Calculated properties

At the HSE06 level, monoclinic Zn<sub>2</sub>Sn<sub>2</sub>P<sub>3</sub>Sb (C2) shows a volume of 24.8 Å³ per atom. At the HSE06 level, tetragonal Cs<sub>2</sub>MgI<sub>4</sub> (I4/mmm) shows a volume of 47.1 Å³ per atom. According to vdW-DF-cx, Al3P2Sb (P-4m2) has a volume of 23.7 Å³ per atom. At the PBEsol level, Sn3Pb5 (P-43m) shows a volume of 38.8 Å³ per atom. At the PBEsol level, orthorhombic CdZn<sub>2</sub>STe<sub>2</sub> (C222) shows a volume of 23.9 Å³ per atom. At the OFR2 level, cubic TiS<sub>2</sub> (Fd-3m) shows a volume of 19.0 Å³ per atom. Experimentally, TiS2 (C2/m) has a volume of 39.12 Å³/atom (diffraction). At the LDA level, B2 ScRu (Pm-3m) shows a volume of 15.5 Å³ per atom. Measurements on ScRu (Pm-3m) find a volume of 16.43 Å³/atom (diffraction). According to HSE06, chalcopyrite AgInTe<sub>2</sub> (at 2 GPa) has a volume of 32.7 Å³ per atom. As measured, AgInTe2 (I-42d) at ambient pressure has a volume of 33.02 Å³/atom (diffraction). At the PET-MAD-S 1.6 (machine-learned potential) level, tetragonal NbTiPd<sub>2</sub>Cu<sub>2</sub>Al<sub>2</sub> (P-4m2) shows a volume of 14.5 Å³ per atom. At the PBEsol level, ZrFe5O3 (P31m) shows a volume of 10.9 Å³ per atom. At the r2SCAN level, orthorhombic NiCN<sub>2</sub> (Cmcm) shows a volume of 9.8 Å³ per atom. In experiments on NiCN2 (P63/mmc), the volume is 9.98 Å³/atom (293 K, diffraction). At the r2SCAN level, tetragonal PtPdAgAl (P4mm) shows a volume of 15.1 Å³ per atom. According to PET-OMat-S (machine-learned potential), NaLaTe2 (R-3m) has a volume of 35.2 Å³ per atom. According to r2SCAN, monoclinic In<sub>2</sub>Al<sub>2</sub>PAs<sub>3</sub> (Cm) has a volume of 24.8 Å³ per atom. According to PET-OMat-S (machine-learned potential), monoclinic BaSr<sub>3</sub>Ga<sub>4</sub>In<sub>4</sub> (Pm) has a volume of 28.3 Å³ per atom. At the LDA level, monoclinic Sb<sub>3</sub>GaS<sub>4</sub>Te<sub>2</sub> (Cm) shows a volume of 30.1 Å³ per atom. At the HSE06 level, hexagonal TiPdSi (P-6m2) shows a volume of 14.5 Å³ per atom. At the r2SCAN+D3(BJ) level, tetragonal Rb<sub>2</sub>VF<sub>4</sub> (I4/mmm) (biaxially strained by -1% in the (001) plane) shows a volume of 16.6 Å³ per atom. At the PET-OMAD-S (machine-learned potential) level, AgTeO (P1) (-1% biaxial strain in the (001) plane) (remark: doubtful: it relaxed to a cell whose proportions differ from the given one's by over 8%) shows a volume of 19.1 Å³ per atom. According to r2SCAN+rVV10, NaScMnCl6 (P312) has a volume of 23.8 Å³ per atom. According to r2SCAN+rVV10, Pt4Pd6LiZn (I4/mmm) has a volume of 14.3 Å³ per atom. At the PBEsol level, orthorhombic LaPd<sub>2</sub>Pt<sub>2</sub>Ag (Imm2) shows a volume of 17.9 Å³ per atom. According to PBEsol, hexagonal CsKLa<sub>2</sub>O<sub>4</sub> (P-6m2) has a volume of 19.4 Å³ per atom. At the PET-MAD-S 1.6 (machine-learned potential) level, IrRhZnSn (F-43m) shows a volume of 15.0 Å³ per atom.